DFT results

With DFT-PBEsol, we obtain for GaAl2N3 (I-4m2) (-4.5% uniaxial strain along [001]) a V/N of 10.6 Å³ per atom.
Calculations on Zn4SSeTe2 (R3m) with DFT-PBEsol yield a V/N of 24.3 Å³ per atom.
Calculations on W$_{2}$GeSi$_{3}$ (C2) with DFT-PBEsol yield a V/N of 13.7 Å³ per atom.
Calculations on CaLaRhCu (Amm2) with MACE-MPA-0 (machine-learned potential) yield a V/N of 23.9 Å³ per atom.
With LDA+U, we obtain for MgLa$_{2}$TiO$_{6}$ (R$\bar{3}$) a V/N of 11.7 Å³ per atom. When MgLa2TiO6 (P21/c) is measured, the volume is 12.10 Å³/atom (diffraction).
Calculations on Mg$_{2}$PbSiP$_{4}$ (I$\bar{4}$) with HISS yield a V/N of 23.1 Å³ per atom.
With DFT-PBEsol, we obtain for Ca$_{2}$HfVN$_{4}$ (P2/m) a V/N of 11.6 Å³ per atom.
With DFT-PBEsol, we obtain for MgCuPd$_{2}$ (P4/mmm) a V/N of 14.0 Å³ per atom.
With rev-vdW-DF2, we obtain for BaYPd$_{2}$Ga$_{2}$ (P$\bar{3}$m1) a V/N of 23.6 Å³ per atom.
Calculations on rhombohedral BiFeO$_{3}$ with DFT-HSE06 yield a V/N of 12.6 Å³ per atom. Experiment gives it a volume of 12.46 Å³/atom (298 K, diffraction).
Calculations on AlB$_{3}$SbAs$_{3}$ (Pm) with DFT-PBEsol yield a V/N of 16.8 Å³ per atom.
With DFT-r2SCAN, we obtain for Mg$_{3}$BeO$_{4}$ (P6$_{3}$mc) a V/N of 10.4 Å³ per atom.
With PET-OMat-S (machine-learned potential), we obtain for TiCu$_{3}$ (P4/mmm) a V/N of 13.3 Å³ per atom.
Calculations on CeZrPd$_{2}$Sb$_{2}$ (C2/m) (uniaxial strain ε = -3% along [11$\bar{2}$0]) with SevenNet-l3i5 (machine-learned potential) yield a V/N of 22.1 Å³ per atom.
With DFT-r2SCAN, we obtain for RbKPdC$_{2}$ (P3m1) a V/N of 25.2 Å³ per atom.
With HISS, we obtain for SnSi$_{4}$C (Imm2) (at 12 GPa) a V/N of 16.7 Å³ per atom.